Compound  Space group  Functional  Result  observed
Ti$_2$Pd$_9$Sn  P4/mmm  DFT (r2SCAN)  5p-projected electron count per Sn site in the occupied bands 2.5; centre of gravity of the occupied Sn 5p states with respect to the Fermi energy -4.49 eV  -
Rb$_2$LiPdBr$_6$  R-3m  r²SCAN+rVV10  nearest-neighbour Pd–Br distance 2.55 Å; nearest-neighbour Li–Br distance 2.62 Å; nearest-neighbour Rb–Br distance 3.60 Å  -
Ag$_2$AuSnTe$_4$  I-42m  r²SCAN+rVV10  reflectance at a wavelength of 450 nm 28 %; reflectance at a wavelength of 550 nm 21 %; reflectance at a wavelength of 633 nm 25 %; reflectance at a wavelength of 650 nm 26 %  -
C$_{13}$H$_6$Br$_2$ClN$_2$O$_3$Re  P-1  r²SCAN+rVV10  nearest-neighbour C–H distance 1.08 Å; nearest-neighbour C–O distance 1.16 Å; nearest-neighbour C–N distance 1.34 Å; smallest carbon–carbon separation d$_{min}$ 1.38 Å; nearest-neighbour C–Br distance 1.88 Å; nearest-neighbour Re–C distance 1.90 Å  -
Rb$_2$Li$_3$GaO$_4$  Ibam  DFT (r2SCAN)  2p-projected electron count per O site in the occupied bands 5.3; occupied O 2p band centre relative to the VBM -1.12 eV  -
La$_7$BiS$_5$  Cmcm  r²SCAN+rVV10  zz component of the Bi electric-field-gradient tensor in its principal axis system -25.3 ×10²¹ V/m²; η$_Q$(Bi) 0.21; magnitude of C$_Q$(Bi) 258 MHz; maximum bismuth nuclear quadrupole resonance (NQR) frequency 42.9 MHz  -
Sr2ZnAl  Amm2  DFT (r2SCAN)  3d-projected electron count per Zn site in the occupied bands 10; centre of gravity of the occupied Zn 3d states with respect to the Fermi energy -7.28 eV; 3p-projected electron count per Al site in the occupied bands 3.5; centre of gravity of the occupied Al 3p states with respect to the Fermi energy -1.37 eV  -
CaSc3Se4  P4/mmm  DFT (r2SCAN)  bare plasma frequency ω$_{pl}$ 4.26 eV; root-mean-square Fermi velocity 5.28 ×10⁵ m/s; electrical resistivity times electron MFP 15.3 ×10⁻¹⁶ Ω m²; lowest free-carrier plasma energy 2.41 eV; largest principal plasma frequency 4.93 eV; ρ$_{0λ}$ along the best axis 11.9 ×10⁻¹⁶ Ω m²  -
Zr$_2$NiSi  Amm2  DFT (r2SCAN)  B$_0$ 143 GPa  -
HfTiRh2  Cmcm  DFT (r2SCAN)  magnitude of C$_Q$(Ti) 4.91 MHz; maximum titanium nuclear quadrupole resonance (NQR) frequency 1.05 MHz; zz component of the Rh electric-field-gradient tensor in its principal axis system 2.43 ×10²¹ V/m²; η$_Q$(Rh) 0.71  -
BaSF  C2/m  hybrid DFT (HSE06)  calculated band gap E$_g$ 3.6 eV  band gap 2.7 eV (optical reflectance)
Rh$_3$Pt$_3$B$_2$  Cmcm  DFT (r2SCAN)  lightness (L*) 84; CIE 1976 a* coordinate 2; colour coordinate b* 7; colour coordinate C* (CIELAB) 7  -